Simulation summary

* HPO3 (space group C2221, orthorhombic): r2SCAN+D4 heat of formation -1.89 eV atom⁻¹ [experiment: HPO3 (phase not stated): formation enthalpy -948.5 kJ/mol (single crystal, 298 K)]
* TaBeP (space group Pnma, orthorhombic): r2SCAN calculated band gap Eg 0.00 eV
* ThCSe (space group C2/m, monoclinic): the learned potential PET-MAD, at its own relaxed structure and not DFT's mean atomic volume of the MLFF-optimized structure 23.73 Å^3/atom, MLFF-predicted E_form after MLFF relaxation -1.194 eV atom⁻¹, energy relative to competing phases from a machine-learning potential at its own optimized geometries 153 meV/atom
* La4C2I5 (space group Immm, orthorhombic): r2SCAN+rVV10 mass density 5.66 g cm⁻³, E_compound − E_competing phases 19 meV/atom, cohesion energy 4.97 eV atom⁻¹, DOS at EF 0.18 per eV per atom
* RbCuCdS2 (space group I-4m2, tetragonal): r2SCAN mass density 4.63 g cm⁻³, E_compound − E_competing phases 68 meV/atom, cohesion energy 3.12 eV atom⁻¹
* Ba2ScWO6 (space group R-3m, rhombohedral): r2SCAN+U mass density 7.22 g cm⁻³, E_compound − E_competing phases 14 meV/atom
* NiB2S2 (space group P3m1, trigonal): PBE magnetic moment 0.00 μ_B/atom
* LiGdGa (space group P-62m, hexagonal): r2SCAN magnetic moment 0.00 μ_B/atom
* NiMn2Cl6 (space group P-1, triclinic), transition: Curie: r2SCAN+U+rVV10 fit to orders, Monte Carlo TC (energy-mapping method) 62 K
* Cs2InAlF6 (space group Fm-3m, cubic): r2SCAN cell volume per atom 18.3 Å^3/atom
* Li3La3Sb4 (space group I-43d): r2SCAN+rVV10 calculated Eg^dir 0.49 eV
* La2Rh3Zn14 (space group R-3m): r2SCAN magnetic moment 0.00 μ_B/atom
* CdGaAlS4 (space group P3m1, trigonal): HSEsol calculated Eg^dir 1.76 eV, mass density 3.71 g cm⁻³, E_compound − E_competing phases 101 meV/atom
* LiBaSeF (space group P4/nmm, tetragonal): HSE06 magnetic moment 0.00 μ_B/atom
* WSe6ICl6 (space group P-1, triclinic): r2SCAN+rVV10 heat of formation -0.55 eV atom⁻¹
* neodymium monotelluride (space group Fm-3m, cubic): r2SCAN cell volume per atom 32.2 Å^3/atom [experiment: volume 30.99 Å³/atom (diffraction)]
* potassium tetrafluoroaluminate (space group P2/c, monoclinic): r2SCAN heat of formation -3.59 eV atom⁻¹
* Mg2HgZnPo4 (space group Pmn21, orthorhombic): r2SCAN+rVV10 calculated band gap Eg 0.42 eV
* TiRu2Os3Al4 (space group P4/mmm, tetragonal): r2SCAN shear modulus μ 126 GPa, E 322 GPa
* Li5YO4 (space group Pmmn): r2SCAN cell volume per atom 11.4 Å^3/atom
* Ca5As3H (space group P63/mcm, hexagonal): r2SCAN+rVV10 heat of formation -1.31 eV atom⁻¹
* LiMnPd2O4 (space group Cccm, orthorhombic), transition: Néel: r2SCAN+U linear response, Monte Carlo linear-response Néel temperature TN 44 K
* LiZn2AlS4 (space group I-4, tetragonal): r2SCAN clamped-ion permittivity ε∞ computed with the r2SCAN functional 4.71
* Mg8O7F2 (space group P-1, triclinic): r2SCAN+rVV10 calculated Eg^dir 5.26 eV